Calculated properties

cubic Co2Ge (Fm-3m) / DFT-PBEsol / cell volume per atom: 12.8 A^3/atom
NaRbS (P42/mmc) / PBEsol+D3 / cell volume per atom: 30.6 A^3/atom; vs experiment: NaRbS (P4/nmm): volume 27.78 Å³/atom (diffraction)
rhombohedral Sr2Ca (R-3m) / PET-MAD-S 1.6 (machine-learned potential) / cell volume per atom: 52.2 A^3/atom
orthorhombic WO2Cl2 (Pmc21) / DFT (LDA) / cell volume per atom: 22.3 A^3/atom
TiSe2 (Pbcn), -1.6% biaxial strain in the (001) plane / PET-OMAD-S (machine-learned potential) / cell volume per atom: 20.4 A^3/atom; vs experiment: unstrained TiSe2 (P-3m1): volume 21.80 Å³/atom (diffraction)
monoclinic SbTe2 (C2/m) / HSE06+D3(BJ) / cell volume per atom: 30.5 A^3/atom
Ga4NP2Sb (P3m1), +2% uniaxial strain along [1-100] / HISS / cell volume per atom: 19.6 A^3/atom
Sc6Sn2SiTe3 (C2/m) / DFT-PBEsol (remark: doubtful: it relaxed to a cell whose proportions differ from the given one's by over 8%) / cell volume per atom: 23.8 A^3/atom
MgCdTeS (Cm) / DFT-HSE06 / cell volume per atom: 28.7 A^3/atom
monoclinic SnGe (C2/m), at a pressure of 2 GPa / DFT-r2SCAN / cell volume per atom: 27.8 A^3/atom
HfTe (I41md) / Hartree-Fock / cell volume per atom: 25.2 A^3/atom
tetragonal LaTiNiAs2 (I-4m2) / DFT-PBEsol / cell volume per atom: 18.7 A^3/atom
full-Heusler Ba2AuSb / PET-OMAD-S (machine-learned potential) / cell volume per atom: 33.6 A^3/atom
orthorhombic W3Zn2CdGe6 (Fmmm) / HSE12 / cell volume per atom: 15.9 A^3/atom
RbTlO2 (R3m) / DFT-r2SCAN / cell volume per atom: 17.0 A^3/atom
tetragonal Al4PN2Sb (P-4m2) / MACE-MPA-0 (machine-learned potential) / cell volume per atom: 16.3 A^3/atom
hexagonal W (P6/mmm) / r2SCAN+rVV10 / cell volume per atom: 16.2 A^3/atom; vs experiment: W (Im-3m): volume 15.85 Å³/atom (diffraction)
tetragonal Ti2VNi (P4/mmm) / vdW-DF-cx / cell volume per atom: 13.8 A^3/atom
Hf2Ti4CN5 (P3m1) / DFT-r2SCAN / cell volume per atom: 10.3 A^3/atom
Zr3FeZn2 (P4/mmm) / DFT-PBEsol / cell volume per atom: 17.0 A^3/atom
hexagonal Ta2RhAl3 (P63/mmc) / rev-vdW-DF2 / cell volume per atom: 15.3 A^3/atom
tetragonal TiNb2Al2 (P4/mbm) / DFT-r2SCAN / cell volume per atom: 17.0 A^3/atom
orthorhombic FeAs2 (Pnnm), at a pressure of 2 GPa / DFT-r2SCAN / cell volume per atom: 14.8 A^3/atom; vs experiment: FeAs2 (Pnnm) at ambient pressure: volume 15.19 Å³/atom (diffraction)
orthorhombic WPdNi (Cmcm) / DFT (LDA) / cell volume per atom: 13.0 A^3/atom
Hf2ZrTiSi2 (Fmm2) / PET-OMAD-S (machine-learned potential) / cell volume per atom: 17.7 A^3/atom
orthorhombic Mn6GaSn2Si3 (Cmmm), at a pressure of 16 GPa / MACE-MPA-0 (machine-learned potential) (remark: doubtful: it relaxed to a cell whose proportions differ from the given one's by over 8%) / cell volume per atom: 12.2 A^3/atom
rhombohedral BeCd3STe3 (R3m) / PET-OMat-S (machine-learned potential) / cell volume per atom: 30.1 A^3/atom
NaCl-type CdSe / HSE03 / cell volume per atom: 23.1 A^3/atom; vs experiment: CdSe (P63mc): volume 28.05 Å³/atom (diffraction)
AsSb3STe5 (R3m) / DFT (LDA) / cell volume per atom: 28.3 A^3/atom
monoclinic K2Na2Cu4Te3Se (Cm) / PET-OMAD-S+D3(BJ) (machine-learned potential) / cell volume per atom: 22.6 A^3/atom
orthorhombic ZrMo2C (Cmmm) / r2SCAN+SOC / cell volume per atom: 15.0 A^3/atom
monoclinic MoW3C4 (Cm) / PET-OMat-S (machine-learned potential) / cell volume per atom: 11.5 A^3/atom